compound, space group, system, theory, remark, valence band maximum below the vacuum level [eV], expt.
zinc oxide, -, "film, in (10-10) orientation,, ~14 Å thick, outermost Zn replaced by Mg", r2SCAN meta-GGA, -, 5.30, -
AlN, F-43m, "(110) surface, 7.8 Å film", DFT (PBE), -, 5.45, "AlN (P63mc): ionisation energy 9.5 eV (air-exposed epitaxial film, unchanged after sputter and anneal, synchrotron ARUPS)"
ZrHf2S2Se4, "Cm, #8", "atomically thin sheet, 1-layer", DFT-LDA, -, 5.80, -
(001)-oriented Cd3SSe2 surface, "Immm, #71", film 11.8 angstroms in thickness, r2SCAN meta-GGA, -, 5.18, -
Na2ClBr, R-3m, "(11-20) surface, 11.9 Å film", HSE06@PBE, -, 6.93, -
(111)-oriented cubic silver oxide surface, -, film 8.2 angstroms in thickness, DFT (PBEsol), -, 5.14, -
(11-20)-oriented SnSi5 surface, "P3m1, #156", "slab thickness 7.9 Å, H-passivated", HSE06 hybrid DFT, -, 5.10, -
gallium(II) sulfide, -, atomically thin sheet, DFT-LDA, -, 6.31, -
stishovite (SiO2), P42/mnm, "(110) surface, 5.9 Å film", DFT (PBE), -, 8.13, SiO2 (amorphous): ionisation energy 9.4 eV
(010)-oriented Ga2Li2Se3S surface, "Cm, #8", film 5.9 angstroms in thickness, PBE+D3, -, 5.80, -
gamma-gallium selenide, "R3m, #160", "atomically thin sheet, 3-layer", DFT-LDA, -, 5.46, GaSe (P-6m2): ionisation energy 5.4 eV (ultraviolet photoemission in ultrahigh vacuum)
(110)-oriented GeSiO4 surface, "C2221, #20", film 5.0 angstroms in thickness, HSE06@PBE, -, 9.82, -
Ga8TeSe3S4, -, atomically thin sheet, DFT (PBEsol), doubtful, 5.98, -
ZrGeTe4, Cmc21, "(110) surface, 3.8 Å film", DFT-LDA, -, 5.15, -
(11-20)-oriented AlGaSb2 surface, "P3m1, #156", film 6.6 angstroms in thickness, r2SCAN+rVV10, -, 5.22, -
(11-20)-oriented Pb5S4Se surface, "R-3m, #166", film 6.4 angstroms in thickness, BLYP, -, 4.06, -